* NbHf2TiO8 in Cmm2: PET-OMat-S (machine-learned potential) (remark: without LO-TO splitting) highest optical phonon frequency at Γ 724 cm-1
* In2AlP2Sb in I-4m2, +1.5% biaxial strain in the (001) plane, other dimensions held: GGA-PBE (remark: without LO-TO splitting) highest optical phonon frequency at Γ 351 cm-1
* Zn8S2Se3Te3 in Pm: PET-MAD-S 1.6 (machine-learned potential) (remark: without LO-TO splitting) highest optical phonon frequency at Γ 296 cm-1
* Fe3Si in Fm-3m: GGA-PBEsol (remark: without LO-TO splitting) highest optical phonon frequency at Γ 352 cm-1
* CdTe in Fm-3m, on the lattice of MnTe: GGA-PBEsol (remark: without LO-TO splitting) highest optical phonon frequency at Γ 160 cm-1; vs experiment: unstrained CdTe (F-43m): highest zone-centre phonon = 141 cm⁻¹ (Raman scattering)
* GaTe, two-dimensional (2D) nanosheet: GGA-PBE (remark: without LO-TO splitting) highest optical phonon frequency at Γ 271 cm-1
* GaP in P63mc, on the lattice of GaAs: GGA-PBE (remark: without LO-TO splitting) highest optical phonon frequency at Γ 300 cm-1; vs experiment: unstrained GaP (zincblende, F-43m): highest zone-centre phonon = 365 cm⁻¹ (quoted experimental phonon frequency)
* R8 Si in R-3, +1% uniaxial strain along [0001], other dimensions held: GGA-PBE (remark: without LO-TO splitting) highest optical phonon frequency at Γ 465 cm-1; vs experiment: unstrained Si (diamond cubic, Fd-3m): highest zone-centre phonon = 520 cm⁻¹ (single crystal, micro-Raman)